{"compound": "LuB₆", "space_group": "#221", "method": "r²SCAN", "average DOS within approximately ±0.2 eV of the Fermi level [states/eV per atom]": 0.113}
{"compound": "TaRu", "space_group": "P4/mmm", "system": "+1.2% uniaxial strain along [100]", "method": "WC", "average DOS within approximately ±0.2 eV of the Fermi level [states/eV per atom]": 1.002, "average vF [10⁵ m/s]": 4.822, "elastic strain energy [meV/atom]": 1.571, "uniaxial normal stress (compression negative) [GPa]": 2.371}
{"compound": "Al", "space_group": "#225", "method": "revPBE", "average DOS within approximately ±0.2 eV of the Fermi level [states/eV per atom]": 0.416, "average vF [10⁵ m/s]": 14.31, "Hill-averaged shear modulus GH [GPa]": 27.20, "modulus of elasticity (Hill average) [GPa]": 72.98, "C11 [GPa]": 107.9, "C12 [GPa]": 61.24, "lab value": "shear modulus 26 GPa (typical value), Young's modulus 70 GPa (bulk), C11 112 GPa (single crystal, 293 K), C12 60.41 GPa (single crystal, 300 K)"}
{"compound": "Pb4As", "space_group": "I4/mmm", "method": "revTPSS", "average DOS within approximately ±0.2 eV of the Fermi level [states/eV per atom]": 0.488}
{"compound": "NbVSe₄", "space_group": "#65", "method": "GGA-PBEsol", "average DOS within approximately ±0.2 eV of the Fermi level [states/eV per atom]": 0.726, "spin polarization ratio near the Fermi energy [%]": 14.56, "maximum local spin moment [μB]": 0.347}
{"compound": "MoFeIn", "space_group": "I4mm", "method": "RPBE", "average DOS within approximately ±0.2 eV of the Fermi level [states/eV per atom]": 0.741, "average vF [10⁵ m/s]": 2.969, "spin polarization ratio near the Fermi energy [%]": 4.64, "maximum local spin moment [μB]": 1.769}
{"compound": "Al₃CuTi₂", "space_group": "#8", "system": "-0.75% isotropic strain within the (010) plane", "method": "r²SCAN", "average DOS within approximately ±0.2 eV of the Fermi level [states/eV per atom]": 0.671, "elastic strain energy [meV/atom]": 1.041, "mean in-plane normal stress in the tension-positive convention [GPa]": -1.421}
{"compound": "Pd₃Ti₃GeSi₂", "space_group": "#189", "system": "-2.4% isotropic strain within the (0001) plane", "method": "GGA-PBE", "average DOS within approximately ±0.2 eV of the Fermi level [states/eV per atom]": 0.583, "elastic strain energy [meV/atom]": 13.34, "mean in-plane normal stress in the tension-positive convention [GPa]": -6.054}